Crystal, Space group, System, Theory, Remark, Result, experiment
ordered InSe0.5S0.5, Cm, -, r2SCAN+rVV10, doubtful: it includes the strain energy of another functional's geometry, energy relative to the Pm order with 50% unlike pairs 1.527 meV/atom, -
Ge2ScSbTe5, R3m, -, LDA, doubtful, density of states within about 0.2 eV of the Fermi level 0.133 states/eV per atom, -
MnS, P63/mmc, -, LDA, not the ground state, net magnetic moment 0.9 μB per atom, -
La3GaBr3, Pm-3m, -, PBEsol, -, density of states within about 0.2 eV of the Fermi level 0.237 states/eV per atom, -
V4Co4N, Imm2, -2% uniaxial strain along [010], PBEsol, -, volume 11 Å³ per atom, -
ordered Ge0.5Si2Sn0.5C2, Imm2, -, PBE, -, longest distance from C to its first shell of neighbours 1.961 Å, -
WC-type NbN, P-6m2, -, PET-MAD-S 1.6 (machine-learned potential), without LO-TO splitting, highest zone-center phonon frequency 510 cm⁻¹, -
ordered ZrS1.5Te0.5, P3m1, -, optB88-vdW, -, density of states within about 0.2 eV of the Fermi level 0.510 states/eV per atom, -
ZnCrSi, C2, -, PBEsol, -, mean distance from the Zn site to its first shell of neighbours 2.638 Å, -
Zr2N2O, P1, -4.5% [001] uniaxial strain, PBEsol, doubtful, hole mass (harmonic mean over directions) 0.899 m_e, -
hcp Tm, P63/mmc, +3% biaxial strain in the (0001) plane, LDA, -, strain normal to the (0001) plane -0.780 %, -
Sn, Pm-3m, -, PBEsol, -, density of states within about 0.4 eV of the Fermi level 0.553 states/eV per atom; highest zone-centre vibration of the computed cell 118.3 cm⁻¹, -
ordered Ge0.9Si0.1, R3m, -, SevenNet-0 (machine-learned potential), -, volume 23 Å³ per atom, -
ScVNb2O8, C222, -, r²SCAN, -, density of states within about 0.4 eV of the Fermi level 0.218 states/eV per atom; spin polarisation near the Fermi level 85.11 %; largest spin moment on one atom 1.715 μB, -
CrNbS2O10, P4, -, PBE, doubtful, density of states within about 0.4 eV of the Fermi level 0.266 states/eV per atom; spin polarisation near the Fermi level 47.11 %, -
Ru2GeSi, P21, -, LDA, doubtful: it includes the strain energy of another functional's geometry, formation energy -0.4 eV per atom, -
InGa3Se3S, P3m1, -1% biaxial strain in the (0001) plane, HSE06@PBE, -, calculated band gap 1.6 eV, -
MnZnSe2, C2/m, +2% biaxial strain in the (001) plane, LDA, -, net magnetic moment 0.0 μB per atom, -
ordered In0.8Ga0.2P0.2As0.8, I-4m2, -, PBEsol, -, formation energy -0.2 eV per atom, -
tetragonal perovskite SRO, I4/mcm, +1.5% (110) biaxial strain, MACE-MPA-0 (machine-learned potential), -, "energy relative to the unstrained cell 4.382 meV/atom; mean in-plane stress, positive in tension 3.684 GPa", -
cesium iodide (CsI), Fm-3m, -, HSE06@PBE, -, calculated smallest direct gap 4.934 eV, CsI (Pm-3m): band gap 6.2 eV
niobium disulfide (NbS2), -, "freestanding sheet, in the unit cell of NbSe2", PBE, -, work function 6.1 eV, -
ordered W0.75Mo0.25Ge0.25Si1.75, Cm, +2.4% (001) biaxial strain, PBEsol, -, calculated band gap 0.0 eV, -
YPbPI2, P-6m2, -, rVV10, -, formation energy -0.7 eV per atom, -
AuIn2Sb2, P-1, -0.75% (001) biaxial strain, PBEsol, -, volume 24 Å³ per atom, -
PdFe, P4/mmm, in the unit cell of NiFe, PBEsol, -, net magnetic moment 1.5 μB per atom, "unstrained Fe0.5Pd0.5 (alloy, Fm-3m): saturation moment per atom 1.586 μB"
TiTaW6, Pmmm, +1.6% biaxial strain in the (001) plane, r²SCAN, -, "density of states within about 0.2 eV of the Fermi level 0.537 states/eV per atom; energy relative to the unstrained cell 11.77 meV/atom; mean in-plane stress, positive in tension 7.453 GPa", -
cubic rhenium trioxide, Pm-3m, +1.5% biaxial (110) strain at constant perpendicular cell length, PBEsol, without LO-TO splitting, highest zone-center phonon frequency 679 cm⁻¹, -
anti-Ruddlesden-Popper Ba4Bi2O, -, -, PBEsol, -, elastic constant C33 60.12 GPa; elastic constant C44 15.69 GPa, -
TaWS3Se, P3m1, -, LDA, doubtful: it includes the strain energy of another functional's geometry, formation energy -1.0 eV per atom, -
D022 tantalum trialuminide, I4/mmm, -, PBE, -, density 6.802 g/cm³; mean distance to the nearest neighbour 2.731 Å; lattice constant a 3.862 Å; lattice constant c 8.574 Å; mean distance from the Al site to its 12 nearest neighbours 2.834 Å, "density 6.9 g/cm³, a = 5.433 Å (D0_22 type, larger face-centred cell)"
21R-silicon carbide, -, -1.6% (0001) biaxial strain, GFN1-xTB (tight binding), -, hole mass (harmonic mean over directions) 1.069 m_e, "unstrained SiC (6H, P63mc): hole mass 1 m_e"